Simulation summary

According to DFT-PBEsol, Pt2MoTi [Cmcm] has a volume of 14.9 Å3/atom. According to rev-vdW-DF2, orthorhombic PdS2 has a volume of 19.1 Å3/atom. In the lab, it shows a volume of 18.99 Å³/atom (diffraction). At the DFT-r2SCAN level, P2SeS4 [C2] shows a volume of 26.0 Å3/atom. According to DFT-r2SCAN, Al3C2 [P-3m1] has a volume of 11.9 Å3/atom.